AlB2-type holmium diboride, ε_biax = +2% in the (0001) plane
functional: PBE
a: 3.328 Å
unit cell dimension c: 3.826 Å
ρ: 8.440 g cm⁻³
average nearest-neighbor distance: 2.185 Å
minimum first-shell distance around B: 1.922 Å
maximum distance from B to its first-shell neighbors: 1.922 Å
expt.: unstrained HoB2 (AlB2 type, P6/mmm): a = 3.281 Å; unstrained HoB2 (hexagonal, P6/mmm): density = 8.72 g/cm³ (theoretical density)

CsKPb₂I₆ [#123]
functional: PBEsol
CBM effective mass: 0.15 m_e

Pb₂MnFeO₆ [#123]
functional: LDA
magnetic moment per atom: 0.60 μB per atom

Cu₂CdO₄ [#88]
functional: LDA
E − E(I41/amd): -106.0 meV/atom

Ba₂BiTaO₆ [#38], relaxed from orthorhombic Amm2
functional: PBEsol
remark: doubtful
hole effective mass mh* harmonically averaged over directions: 0.206 m_e

Mg₃Ni₃As₄ [#215]
functional: PBEsol
remark: doubtful
DOS within ~0.2 eV of EF: 0.516 states/eV per atom

ZrSSe [#156], -1.2% uniaxial strain parallel to [112̄0]
functional: optB88-vdW
calculated direct gap Eg,dir: 1.107 eV

lanthanum yttrium oxide [#164]
functional: GW (G₀W₀@PBEsol)
calculated electronic band gap: 5.46 eV

zinc-blende aluminum phosphide
functional: r2SCAN
B0: 91 GPa
expt.: bulk modulus = 95 GPa

Pb₃ZrTi₂O₉ [#99], ε_biax = +3% in the (001) plane
functional: SevenNet-l3i5 (machine-learned potential)
strain energy: 5.673 meV/atom
⟨σ∥⟩ (tension positive): 2.362 GPa

Ga₅InP₆ [#156]
functional: PBEsol
E_form: -0.35 eV per atom

Fe [Fm-3m]
functional: PBE
remark: doubtful
DOS within ~0.2 eV of EF: 1.609 states/eV per atom
mean magnitude of the group velocity on the Fermi surface: 3.773 10⁵ m/s
Hill shear modulus: 175.2 GPa
Young's modulus E in the Hill approximation: 435.9 GPa
elastic stiffness c11: 424.1 GPa
elastic stiffness c12: 213.5 GPa
expt.: Fe (Im-3m): shear modulus = 80 GPa (average value for common material), Young's modulus = 212 GPa (polycrystal, 293 K, flexural resonance)